When BrCs₃O₄S (space group P-43m) is calculated with r2SCAN+rVV10, the atomic volume is 29.8 A^3/atom.
When ErAuAg4 (space group F-43m) is calculated with PBEsol (remark: not the ground state), the highest spin moment of any atom is 2.458 μB.
When AlB₂Fe₂ MAB phase (+1.2% uniaxial strain along [100]) is calculated with MS-PBEl, the N(E) within ~0.2 eV of E_F is 0.212 states/eV per atom, the spin polarization P close to the Fermi level is 20.88 %, the highest spin moment of any atom is 1.495 μB, the energy difference ΔE with respect to the unstrained lattice is 1.508 meV/atom and the σ (uniaxial, tension positive) is 4.498 GPa. As measured, AlB2Fe2 (Cmmm) has an ordered moment of 1.3 μB (for Fe, at 8 K, by neutron diffraction, on a powder).
When AgCu₂Ni₂ (space group I4mm) is calculated with EAM (force field), the second-order elastic constant C44 is 57.24 GPa, the isotropic Poisson ratio (VRH) is 0.355, the v_L (polycrystal) is 4.247 km s⁻¹, the polycrystalline shear wave velocity is 2.016 km s⁻¹ and the Debye temperature Θ_D from the average sound velocity is 288.4 K.
We ran r2SCAN on KReF6 (space group R-3m) and found that its atomic volume is 15.0 A^3/atom.
When MgSiSr (space group Pnma) (+2% uniaxial strain along [100]) is calculated with PBEsol, the calculated VBM–CBM gap is 0.00 eV.
When L10 CoPt is calculated with LDA, the atomic volume is 12.6 A^3/atom. In the lab, it shows a volume of 13.34 Å³/atom (diffraction).
When Mg2Pb2Zn3S7 (space group Cm) is calculated with MACE-MPA-0 (machine-learned potential), the atomic volume is 24.6 A^3/atom.
When Ag₃Pt₂ (space group I4/mmm) is calculated with r2SCAN, the E_f is 0.00 eV/atom.
When IrNbO₆Sr₂ (space group Fm-3m) is calculated with SevenNet-l3i5 (machine-learned potential), the VRH shear modulus G is 61.31 GPa, the E_Hill is 165.2 GPa, the second-order elastic constant C11 is 333.3 GPa, the second-order elastic constant C12 is 103.6 GPa, the second-order elastic constant C44 is 39.16 GPa and the isotropic Poisson ratio (VRH) is 0.347.
When CdHg₃P₈Pb₂Si₂ (space group C2) is calculated with r2SCAN, the Pb-site bond length averaged over the 4 nearest neighbours is 2.655 Å.
When BiEuInSb (space group P6/mmm) is calculated with PBE+U, the atomic volume is 32.6 A^3/atom.
We ran r2SCAN+D3(BJ) on InTe2 (space group Pa-3) and found that its E_f is -0.18 eV/atom.
When AgCs₂H₆Sc (space group Fm-3m) is calculated with PBEsol, the CBM effective mass is 1.15 m₀.
We ran PBEsol on Al₅Ni₂Ta (space group I4/mmm) (remark: without LO-TO splitting) and found that its highest optical phonon frequency at Γ is 371 1/cm.
We ran GFN1-xTB (tight binding) on Ag₈Ge (space group I4/mmm) and found that its atomic volume is 18.6 A^3/atom.
When ScCo2TaO6 (space group R3) is calculated with PBEsol (remark: doubtful: the cells may be in different spin or electronic states, so their differences needn't come from the stated change), the VRH shear modulus G is 65.92 GPa, the E_Hill is 177.1 GPa, the second-order elastic constant C11 is 258.7 GPa, the second-order elastic constant C12 is 128.9 GPa, the second-order elastic constant C13 is 158.5 GPa and the second-order elastic constant C33 is 300.4 GPa.
When GaMo₄NiS₈ (space group F-43m) (on the lattice of Cr4NiGaS8) is calculated with vdW-DF, the N(E) within ~0.4 eV of E_F is 0.461 states/eV per atom.
When BrCs₂F₆Fe (space group I4/mmm) (+1.2% uniaxial strain along [110]) is calculated with HSE06, the highest spin moment of any atom is 4.322 μB, the energy difference ΔE with respect to the unstrained lattice is 0.159 meV/atom and the σ (uniaxial, tension positive) is 0.417 GPa.
When Ba2AlAgO4 (space group P4/mmm) is calculated with PBEsol, the calculated VBM–CBM gap is 1.93 eV.
We ran TM on Ba₄CaTe₅ (space group R-3m) and found that its directional harmonic mean hole mass ⟨1/m_h*⟩⁻¹ is 0.496 m₀.
When B₃N₄Sb (space group Amm2) is calculated with PET-OMat-S (machine-learned potential) (remark: without LO-TO splitting), the highest optical phonon frequency at Γ is 1771 1/cm.
We ran rVV10 on C₃H₅NTe₂ (space group P-1) (at 1 GPa) (remark: doubtful) and found that its directional harmonic mean hole mass ⟨1/m_h*⟩⁻¹ is 1.294 m₀.
We ran rev-vdW-DF2 on AsB₄NP₂ (space group Pmm2) and found that its softest optical mode frequency at q = 0 (negative if unstable) is -111.5 1/cm.